DFT results

PdCoSi (space group Pm, #6) by SevenNet-0 (machine-learned potential) -> bulk modulus 188 GPa
PbLa2TiO6 (space group R-3) by SevenNet-l3i5 (machine-learned potential) -> shear modulus (Hill average) 36.30 GPa, Young's modulus (Hill average) 95.60 GPa, elastic constant C11 182.9 GPa, elastic constant C12 95.68 GPa, elastic constant C13 36.61 GPa, elastic constant C33 119.0 GPa
AlSb, -3% [001] uniaxial strain by r²SCAN -> mean electronic relative permittivity 10.13; vs experiment: unstrained AlSb (cubic, F-43m): electronic permittivity 10.24
Li2SnF6 (space group P-31m, #162) by GGA-PBE -> static dielectric constant 8
LiNbO3 (space group R3m) by GGA-PBEsol (remark: without LO-TO splitting) -> highest zone-center phonon frequency 697 cm-1; vs experiment: LiNbO3 (R-3): highest zone-centre phonon 738 cm⁻¹ (powder, Raman scattering)
W3MoSe7Te (space group P3m1, #156), +3% [1-100] uniaxial strain by GFN1-xTB (tight binding) -> calculated band gap 0.7 eV
FeNi2O4 (space group Fd-3m, #227), (001) plane strained biaxially by -2.25% by LDA (VWN) (remark: doubtful) -> density of states within about 0.4 eV of the Fermi level 0.744 states/eV per atom
SiGe (space group Pmm2) by PET-MAD-S 1.6 (machine-learned potential) -> lowest optical phonon at the zone centre (negative if imaginary) 72.52 cm⁻¹
Sr2TiBiO6 (space group P4/mmm, #123), lattice fixed to that of Sr2TiNbO6 by GGA-PBEsol -> density of states within about 0.2 eV of the Fermi level 0.082 states/eV per atom
B2PN, sheet, +1.5% biaxial strain in its plane by GFN1-xTB (tight binding) -> lowest optical phonon at the zone centre (negative if imaginary) -127.7 cm⁻¹
Fe5Ni (space group Cmmm, #65), (001) plane strained biaxially by -1.5% by GGA-PBE -> net magnetic moment 2.3 μB/atom
PtPdSi (space group F-43m, #216) by GGA-PBE -> volume 17 Å³/atom
HfSiO4 (space group I4_1md, #109), external pressure of 15 GPa by HSE06@PBE -> calculated smallest direct gap 5.407 eV
Eu4Zn3Si5 (space group P-6m2, #187) by PBE+U -> largest spin moment on one atom 6.720 μB
MnCl2 (space group P-3m1, #164), lattice fixed to that of TiCl2 by LDA -> net magnetic moment 1.7 μB/atom
Cu4InGe (space group P-6m2) by GGA-PBEsol -> density of states within about 0.2 eV of the Fermi level 0.311 states/eV per atom
Cu2GaAlTe4 (space group I-4, #82), (001) plane strained biaxially by -0.5% by GGA-PBEsol -> calculated band gap 0.7 eV; vs experiment: Cu2GaAlTe4 (alloy, I-42d): band gap 1.45 eV (nanostructure)
MgCdPI (space group P3m1, #156), (0001) plane strained biaxially by +1% by LDA -> volume 30 Å³/atom
ZrSiC2 (space group P6_3mc, #186), (0001) plane strained biaxially by +2% by GW (G₀W₀@PBEsol) -> calculated band gap 1.2 eV
α-MoSi2, +2.4% [001] uniaxial strain by PET-MAD-S 1.6 (machine-learned potential) -> volume 14 Å³/atom; vs experiment: unstrained MoSi2 (I4/mmm): volume 13.42 Å³/atom (diffraction)
6H-SiC (space group P63mc) by GFN1-xTB (tight binding) -> shear modulus (Hill average) 135.7 GPa, Young's modulus (Hill average) 333.2 GPa, elastic constant C11 399.1 GPa, elastic constant C12 125.5 GPa, elastic constant C13 84.57 GPa; vs experiment: shear modulus 194 GPa (6H, ceramic, representative of fully dense polycrystal), Young's modulus 450 GPa (6H, approximate value), C11 501 GPa (6H), C12 111 GPa (6-layer polytype, single crystal, 300 K), C13 52 GPa (6H)
NbZr2Ta5Si4 (space group Cmm2, #35) by r²SCAN -> volume 17 Å³/atom
BiGaSeTe2 (space group R3m, #160) by PET-OMat-S+D3(BJ) (machine-learned potential) -> formation energy -0.2 eV/atom
wurtzite CdTe, (0001) plane strained biaxially by +1.6% by Stillinger-Weber (force field) -> volume 35 Å³/atom; vs experiment: unstrained CdTe (F-43m): volume 34.01 Å³/atom (diffraction)